Simulation summary

In experiments on HgS (F-43m), the volume is 25.05 Å³/atom (diffraction). Within PET-OMat-S (machine-learned potential), NaCl-type HgS is found to have a volume of 21.7 Å³ per atom.
cubic Y2BiS (Fd-3m, cubic) was studied in DFT (r2SCAN), where its volume equals 26.0 Å³ per atom.
rhombohedral Sc6TaO12 (R-3, rhombohedral) was studied in DFT (r2SCAN), where its volume equals 11.5 Å³ per atom.
Within PET-OMat-S (machine-learned potential), cubic NaAg2AlF6 (Fm-3m, cubic) (at 1.5 GPa) is found to have a volume of 12.8 Å³ per atom.
Within SevenNet-0 (machine-learned potential), hexagonal HfZr5S6 (P-62m, hexagonal) is found to have a volume of 20.0 Å³ per atom.
Within HSE06+D3, triclinic BiSbS4 (P1, triclinic) (P1 order with 50% unlike pairs) is found to have a volume of 24.4 Å³ per atom.
monoclinic Sr2PbB3P3O15 (C2, monoclinic) (+2% uniaxial strain along [100]) was studied in DFT (r2SCAN), where its volume equals 11.8 Å³ per atom.
Experimentally, SrTiO3 (Pm-3m) has a volume of 11.85 Å³/atom (diffraction). Within PET-OMat-S (machine-learned potential), orthorhombic SrTiO3 (Amm2, orthorhombic) is found to have a volume of 12.4 Å³ per atom.
monoclinic Sn2Ge3C (Cm, monoclinic) was studied in DFT (PBEsol), where its volume equals 21.9 Å³ per atom.
orthorhombic ZrSeTe (I2_12_12_1, orthorhombic) (-0.5% uniaxial strain along [010]) was studied in PET-OMat-S (machine-learned potential), where its volume equals 38.2 Å³ per atom.
Within DFT (PBEsol), tetragonal Ti8Ge (I4/mmm, tetragonal) (-1% uniaxial strain along [110]) is found to have a volume of 16.1 Å³ per atom.
tetragonal Cs2HfClBr5 (I4mm, tetragonal) was studied in PET-MAD-S 1.6 (machine-learned potential), where its volume equals 35.5 Å³ per atom.
Within rev-vdW-DF2, tetragonal Ti4N3 (I4/mmm, tetragonal) is found to have a volume of 10.7 Å³ per atom.
monoclinic Co2Pd2Ni3 (Cm, monoclinic) was studied in EAM (force field), where its volume equals 12.3 Å³ per atom.
tetragonal InSc2Ni (P4/mmm, tetragonal) was studied in DFT (r2SCAN), where its volume equals 19.0 Å³ per atom.
Within DFT (PBEsol), tetragonal BaAu2Al2 (I4/mmm, tetragonal) (at 0.5 GPa) is found to have a volume of 22.7 Å³ per atom.
rhombohedral CdHgSSe (R3m, rhombohedral) was studied in hybrid DFT (HSE06), where its volume equals 27.5 Å³ per atom.
Experimentally, unstrained KTlCl4 (I41/a) has a volume of 30.33 Å³/atom (diffraction). tetragonal KTlCl4 (I4_1/a, tetragonal) (+1.5% biaxial strain in the (100) plane) was studied in DFT (r2SCAN), where its volume equals 31.1 Å³ per atom.
As measured, Mo3Te4 (R-3) has a volume of 24.94 Å³/atom (293 K, diffraction). Chevrel-phase Mo3Te4 was studied in hybrid DFT (HSE06), where its volume equals 25.8 Å³ per atom.
Mg2SnTe4 (I-42m) was studied in revTPSS, where its volume equals 36.2 Å³ per atom.
Within DFT (PBEsol), Y2TaN3O (Immm) is found to have a volume of 13.4 Å³ per atom.
Ga2AlAs2P (P3m1) was studied in WC, where its volume equals 22.1 Å³ per atom.
monoclinic MgMn3Hg2Te6 (C2, monoclinic) was studied in DFT (PBEsol), where its volume equals 32.2 Å³ per atom.
In the lab, unstrained Y2Zn17 (R-3m) shows a volume of 16.07 Å³/atom (diffraction). Within DFT (LDA), rhombohedral Y2Zn17 (R-3m, rhombohedral) (+2.4% biaxial strain in the (0001) plane) is found to have a volume of 14.6 Å³ per atom.
rhombohedral Y3ScO6 (R-3, rhombohedral) (+0.75% biaxial strain in the (10-10) plane) was studied in DFT (PBEsol), where its volume equals 14.0 Å³ per atom.
Within MACE-MPA-0 (machine-learned potential), tetragonal Ru5Pt4Mn (P4/mmm, tetragonal) (remark: not the ground state) is found to have a volume of 14.3 Å³ per atom.
Within r2SCAN-L, Ag2Li2TiS4 (I-42m) is found to have a volume of 21.1 Å³ per atom.
Experiment gives C4H3Cl2NS (P21/c) at ambient pressure a volume of 15.05 Å³/atom (293 K, diffraction). monoclinic C4H3Cl2NS (P2_1/c, monoclinic) (at 6 GPa) was studied in HSE06+D3(BJ), where its volume equals 11.2 Å³ per atom.
rhombohedral AuSbO2 (R-3m, rhombohedral) was studied in DFT (PBEsol), where its volume equals 16.1 Å³ per atom.
Within r2SCAN+rVV10, La2Co2Si (R-3m) is found to have a volume of 22.8 Å³ per atom.
Experiment gives unstrained Si (Ia-3) a volume of 18.26 Å³/atom (diffraction). Within HISS, cubic Si (Ia-3, cubic) (+2.4% uniaxial strain along [001]) is found to have a volume of 18.3 Å³ per atom.
As measured, NiZn (Pm-3m) has a volume of 12.30 Å³/atom (diffraction). B2 NiZn was studied in DFT (LDA), where its volume equals 11.0 Å³ per atom.